DFT results

Task: estimate the PET-OMat-S (machine-learned potential) result for TiNbGe4 (#22).
Answer: volume 16.4 Å3/atom

Q: What does PBE give for the Ga4P2AsSb(11-20) surface (#160) (6.1 Å thick)?
A: The E_vac − E_VBM is 5.05 eV.

Q: What does WC give for the L12-ordered Fe3Pt(111) surface (6.4 Å thick) (remark: doubtful: it includes the strain energy of another functional's geometry)?
A: The surface formation energy is 2.23 J m-2.

Q: What does PBE give for BiTaNbGe2Sb (#44)?
A: The volume is 20.4 Å3/atom.

Q: What does PBE give for P on the N site in delta′-dititanium nitride (1 out of 10)?
A: The ΔE_sub is 3.37 eV.

Q: What does GLLB-SC give for MgPbSeTe (R3m) (remark: doubtful)?
A: The average electron effective mass is 0.26 m_e.

Q: What does PBE give for a neutral Ca monovacancy (6-fold site) in LiCa4GaAs4 (#8) (30-atom cell, chemical potentials of the pure elements)?
A: The energy of formation is 4.23 eV.

Experimentally, bulk YPtSb (F-43m) has a band gap of 0.16 eV (high-temperature resistivity).
Q: What does HSE06 give for the (110) surface of YPtSb (F-43m) (9.2 Å film)?
A: The computed band gap is 0.22 eV.

In experiments on bulk SiC (β (cubic, 3C), F-43m), the band gap is 2.3 eV.
Q: What does PBE0@PBE give for the 3C-silicon carbide(110) surface (15.4-Å-thick slab passivated with hydrogen)?
A: The computed band gap is 3.23 eV.

Q: What does PW91 give for the ordered GaP0.8As0.2(100) surface (#44) (5.9 Å thick)?
A: The E_vac − E_CBM is 4.90 eV.

Q: What does PET-OMat-S (machine-learned potential) give for the (010) surface of CoCuGeSi (Pmc21) (17.2 Å film)?
A: The surface formation energy is 1.34 J m-2.

Q: What does PBE give for GaBSbP (#24)?
A: The alloy formation enthalpy from the P-4m2 parent compounds GaBP2 and GaBSb2 is 32.78 meV atom⁻¹.

Task: estimate the PBE result for Ag substituting for Pd in Pt3PdSi2 (C222) (1 in 4).
Answer: a-axis lattice constant 5.612 Å, lattice constant b 6.066 Å, cell parameter along the c axis 5.608 Å, average bond length at the dopant site (10 nearest neighbors) 2.753 Å and ΔV_atom/V_atom 0.997 %

Task: estimate the MS2 result for a nanosheet of ordered CrI1.5Br1.5 (remark: doubtful).
Answer: E_vac − E_CBM 4.48 eV

Task: estimate the LDA result for a neutral Si vacancy (site 3 of 6) in MoSi3C4 (Cm) (32-atom cell).
Answer: D(E) averaged from about 0.4 eV below to about 0.4 eV above EF 0.341 states/eV per atom

Q: What does r²SCAN give for a (001) slab of Ta3N5 (tantalum(V) nitride) (#63) (15.5 Å thick)?
A: The E_vac − E_CBM is 3.40 eV.

Q: What does MS2 give for the (11-20) surface of Cd2HgS2Se (P3m1) (6.4 Å film)?
A: The E_vac − E_VBM is 5.87 eV.

Q: What does PBEsol give for ordered Ge0.125Si0.875 (#146)?
A: The a-axis lattice constant is 9.392 Å, the cell parameter along the c axis is 5.745 Å, the crystal density is 3.056 g cm⁻³, the avg. NN distance rNN is 2.351 Å and the Ge–neighbour distance averaged over the 4 closest atoms is 2.413 Å.

Q: What does PBEsol give for In on the Cd site in Pb3CdS4 (#166) (1 out of 4)?
A: The computed width of the largest electronic gap close to EF is 0.413 eV and the computed highest occupied to lowest unoccupied eigenvalue gap is 0.000 eV.

Q: What does PBEsol give for Y on the La site in tetragonal lanthanum dicarbide (#139) (1 out of 8)?
A: The D(E) averaged from about 0.4 eV below to about 0.4 eV above EF is 0.318 states/eV per atom.

Task: estimate the PBE result for the Sc5InN6(100) surface (#12) (9.5 Å thick).
Answer: E_vac − E_CBM 2.93 eV

Q: What does PET-OMat-S (machine-learned potential) give for RuRh5 (#12)?
A: The volume is 14.0 Å3/atom.

Task: estimate the rev-vdW-DF2 result for the Hf2Ti2CN(010) surface (#65) (3.8 Å thick) (remark: doubtful: it includes the strain energy of another functional's geometry).
Answer: surface formation energy 2.68 J m-2

Task: estimate the PET-OMAD-S (machine-learned potential) result for AlInB3N5 (#8).
Answer: formation energy per atom -0.73 eV/atom